DFT results

- NiPSe (space group P3m1), in the NiPTe lattice: BEEF-vdW average DOS within approximately ±0.2 eV of the Fermi level 0.367 states/eV per atom, mean carrier speed at the Fermi energy 5.470 10⁵ m/s
- BaSrSc4S4Se4 (space group C222): GGA-PBEsol hole conductivity effective mass (directional harmonic mean) 1.670 mₑ, maximum zone-centre phonon frequency ω_max of the modelled cell 374.3 cm⁻¹
- ZrN (space group P-62m): HSE (remark: without LO-TO splitting) highest phonon wavenumber at q = 0 (without LO–TO splitting) 711 cm⁻¹
- Ti2RhPtGa2 (space group P-6m2), +2.4% biaxial strain in the (0001) plane: SevenNet-l3i5 (machine-learned potential) energy difference ΔE with respect to the unstrained lattice 14.58 meV per atom, mean in-plane stress (negative in compression) 6.178 GPa
- KHI2 (space group I4/mcm): HSE06+BSE binding energy of the lowest zero-momentum exciton 0.626 eV, E_opt (first bright exciton) 4.188 eV, refractive index n at 589 nm with electron-hole interaction 2.152
- SnAl4SiSe2 (space group I-4): DD-RSH-CAM theoretical min. direct gap 1.717 eV
- In7N3Sb4 (space group R3): PET-OMat-S (machine-learned potential) (remark: without LO-TO splitting) highest phonon wavenumber at q = 0 (without LO–TO splitting) 441 cm⁻¹
- Rb3ClBr2 (space group P-3m1): GGA-PBEsol volume per atom 38.3 Å^3/atom
- NbHf3C2N2 (space group Cmmm): r²SCAN volume per atom 11.8 Å^3/atom
- Mg2ZrTiO6 (space group C2/m): DFT-LDA theoretical min. direct gap 2.156 eV
- BaZnO2 (space group P3121): GGA-PBEsol volume per atom 16.5 Å^3/atom; vs measured: volume 17.00 Å³/atom (diffraction)
- InScYN3 (space group I4mm), -0.8% isotropic strain within the (001) plane: DSH theoretical E_gap 1.87 eV
- RhHfSi2 (space group Pmn2_1): AM05 formation energy per atom -0.84 eV per atom
- Ga6InP7 (space group Imm2), +1.6% isotropic strain within the (001) plane: GGA-PBEsol lattice parameter a 3.947 Å, unit cell dimension b 27.68 Å, unit-cell parameter c 5.418 Å, density 4.207 g/cc, average nearest-neighbour interatomic distance 2.379 Å, shortest Ga–neighbor distance in the first coordination shell 2.361 Å
- KCsBrI (space group R3m), +1% [0001] uniaxial strain: GGA-PBEsol volume per atom 44.7 Å^3/atom
- Ge3C (space group P3m1): GFN1-xTB (tight binding) (remark: without LO-TO splitting) highest phonon wavenumber at q = 0 (without LO–TO splitting) 673 cm⁻¹
- double perovskite cesium sodium yttrium fluoride: GGA-PBEsol (remark: without LO-TO splitting) highest phonon wavenumber at q = 0 (without LO–TO splitting) 469 cm⁻¹; vs measured: highest zone-centre phonon 468 cm⁻¹
- TaPd2Al (space group P4/mmm), +1% biaxial strain in the (001) plane: GGA-PBEsol average DOS within approximately ±0.2 eV of the Fermi level 0.616 states/eV per atom, mean carrier speed at the Fermi energy 5.336 10⁵ m/s, energy difference ΔE with respect to the unstrained lattice 1.929 meV per atom, mean in-plane stress (negative in compression) 1.964 GPa
- PbO (lead monoxide) (space group Pnma), -3% isotropic strain within the (100) plane: TASK theoretical min. direct gap 2.989 eV; vs measured: unstrained PbO (P4/nmm): smallest direct gap 2.84 eV (300 K, optical absorption)
- Ca3SrO4 (space group Pm-3m), +3% isotropic strain within the (001) plane: GGA-PBEsol (remark: without LO-TO splitting) highest phonon wavenumber at q = 0 (without LO–TO splitting) 421 cm⁻¹
- Ca2Cu4Te3Se (space group Cm), at 1.5 GPa: r²SCAN frequency of the lowest Γ-point optical mode (negative values denote imaginary frequencies) 42.27 cm⁻¹
- Cd3MgSe4 (space group I-42m): r²SCAN0 theoretical E_gap 2.97 eV
- ZnS (zinc sulphide) (space group P3m1), -1% isotropic strain within the (10-10) plane: HSE frequency of the lowest Γ-point optical mode (negative values denote imaginary frequencies) 27.36 cm⁻¹
- Ta2NbV3Mn6 (space group Cmmm): r²SCAN lattice parameter a 4.178 Å, unit cell dimension b 12.56 Å, unit-cell parameter c 5.914 Å, density 10.03 g/cc, average nearest-neighbour interatomic distance 2.538 Å, shortest V–neighbor distance in the first coordination shell 2.515 Å